ordered AlP$_{0.5}$Sb$_{0.5}$ (R3m, no. 160) / DFT (PBEsol) / density 3.496 g/cc / average nearest-neighbour interatomic distance 2.448 Å / lattice constant a 4.101 Å / c-axis length 20.22 Å / mean distance between the aluminum site and the 4 closest atoms 2.521 Å
BiOI, 2D slab, uniaxial strain of +2% parallel to the shortest primitive vector / DFT (LDA) / strain-induced change in total energy 2.578 meV per atom / uniaxial stress (tension positive) 1.579 N/m
CuGeO$_2$ (P4/nmm, no. 129) / DFT (LDA) / DOS within ~0.2 eV of E$_F$ 0.287 states/eV per atom
Ge9Si (I-4m2), +1.5% shear strain between [100] and [001] / DFT (PBEsol) / strain-induced change in total energy 0.980 meV per atom / shear stress component 0.929 GPa
CaPb$_2$PSb (P3m1, no. 156) / DFT (PBE) / Voigt–Reuss–Hill shear modulus 11.55 GPa / Young's modulus (Voigt–Reuss–Hill average) 30.08 GPa / C$_{11}$ 61.27 GPa / C$_{12}$ 21.46 GPa / C$_{13}$ 11.81 GPa
LiMoPO$_5$ (Pnma, no. 62), ε$_{biax}$ = +1% in the (100) plane / DFT (LDA) / lattice constant a 7.262 Å / b 6.571 Å / c-axis length 7.330 Å / density 4.061 g/cc / average nearest-neighbour interatomic distance 1.685 Å / minimum first-shell coordination distance d$_{min}$ of Mo 1.882 Å
PdNi$_2$Si$_6$ (I4/mmm, no. 139), pressurized to 4.5 GPa / DFT (PBEsol) / lattice constant a 3.794 Å / c-axis length 16.98 Å / density 5.329 g/cc / average nearest-neighbour interatomic distance 2.338 Å / mean distance between the palladium site and the 8 closest atoms 2.461 Å
D023 MnPd$_3$, ↑↓↑↓ spin stacking of (001) planes / DFT (PBE) / cell volume per atom 15.1 Å^3/atom; vs experiment: MnPd3 (I4/mmm): volume = 14.83 Å³/atom (diffraction)
WSiC$_2$ (P3m1, no. 156), P3m1 chemical order, 12% hetero-pairs / DFT (PBE) (remark: doubtful: it includes the strain energy of another functional's geometry) / energy difference ΔE with respect to the P63mc ordered configuration -113.2 meV per atom
NbSe$_2$, 2D slab / DFT (PBEsol) / DOS within ~0.2 eV of E$_F$ 0.697 states/eV per atom
Sn$_2$ScTaO$_6$ (Fm$\bar{3}$m, no. 225) / DFT (r2SCAN) / orientationally averaged effective hole mass (harmonic average) 0.411 m_e
Ga$_2$AlSb$_3$ (P3m1, no. 156) / DFT (PBEsol) / B$_0$ 53 GPa